{"formula": "In2GaN3", "sg": "Imm2", "xc": "SevenNet-0 (machine-learned potential)", "remark": "without LO-TO splitting", "ω_max(Γ) [1/cm]": 558}
{"formula": "ZnMnTe2", "sg": "Pmmm", "case": "under biaxial strain of +2.25% in the (010) plane, other dimensions fixed", "xc": "optB88-vdW", "calculated energy gap [eV]": 0.00, "experimental value": "unstrained ZnMnTe2 (alloy, F-43m): optical gap = 2.0 eV (UV-vis-NIR absorption edge)"}
{"formula": "In2NP", "sg": "P3m1", "xc": "DFT (PBE)", "remark": "without LO-TO splitting", "ω_max(Γ) [1/cm]": 468}
{"formula": "NiCuAl2", "sg": "P4/mmm", "xc": "DFT (PBE)", "bulk modulus B_0 [GPa]": 139}
{"formula": "ReMn5Pt2", "sg": "P4/mmm", "case": "(001) biaxial strain, ε = +1.5%", "xc": "DFT (PBE)", "average DOS within approximately ±0.2 eV of the Fermi level [states/eV per atom]": 0.902, "spin polarization near the Fermi level [%]": -7.55, "largest local spin magnetic moment μ_spin [μB]": 3.240, "strain energy E_s [meV atom⁻¹]": 5.899}
{"formula": "BiSb3SeTe5", "sg": "Cm", "xc": "PET-MAD-S 1.6+D3(BJ) (machine-learned potential)", "remark": "without LO-TO splitting", "ω_max(Γ) [1/cm]": 187}
{"formula": "zinc-blende GaSb", "sg": "F-43m", "xc": "DFT (PBEsol)", "atomic volume [A^3/atom]": 28.5}
{"formula": "TiSi3O8", "sg": "P3m1", "case": "(10-10) biaxial strain, ε = +1.5%", "xc": "optB88-vdW", "hole effective mass m_h* harmonically averaged over directions [m_e]": 1.444}
{"formula": "L12 CrPt3", "sg": "Pm-3m", "xc": "DFT-LDA", "magnetization M [μB/atom]": 0.64, "experimental value": "saturation moment per atom = 0.545 μB (Cu3Au type, 0 K, ordered state)"}
{"formula": "ordered In0.375Ga0.375Al0.25As", "sg": "P3m1", "case": "under biaxial strain of +2.4% in the (0001) plane, other dimensions fixed", "xc": "GFN1-xTB (tight binding)", "strain energy E_s [meV atom⁻¹]": 10.96, "average in-plane normal stress (+ tensile, − compressive) [GPa]": 2.864}
{"formula": "HfWC2", "sg": "P4/mmm", "xc": "DFT (PBE)", "bulk modulus B_0 [GPa]": 301}
{"formula": "ZrGeSi2O8", "sg": "C2", "xc": "DFT (PBE)", "remark": "doubtful", "hole effective mass m_h* harmonically averaged over directions [m_e]": 3.247}